DFT results

compound; space group; system; method; result; measured
LaFe₄Sb₁₂ (lanthanum iron antimonide); Im3̄; (111)-oriented surface; r2SCAN; surface energy 0.91 J m-2; -
Pb₃TiO₅ (lead titanium oxide); P2₁; (101)-oriented surface; r2SCAN; surface energy 0.30 J m-2; -
Ti₃GeO₈; Cmmm; -; r²SCAN+U+rVV10; "ρ_calc 4.71 g/cm³; signed distance to the hull of all other phases (positive above) 23 meV/atom"; -
MgTe; F-43m; -; r2SCAN; calculated direct gap E_g^dir 3.08 eV; band gap 3.5 eV (quoted in the Experimental column of Table 1)
BaCdF4; Cmc21; -; r²SCAN+rVV10; E_form -3.34 eV/atom; -
calcite-type InBO3; R-3c; -; r2SCAN; E_form -2.29 eV/atom; -
SrPd₄P₂ (strontium palladium phosphide); P4₂/mnm; (211)-oriented surface; r2SCAN; surface energy 0.99 J m-2; -
ordered Mg₀.₂₅Hg₀.₇₅Se; I4̄2m; -; HSE06 with spin-orbit coupling; "ΔE_g (smallest vertical gap minus band gap, HSE06 with SOC) 0.00 eV; SOC-induced band gap narrowing (HSE06) 0.12 eV"; -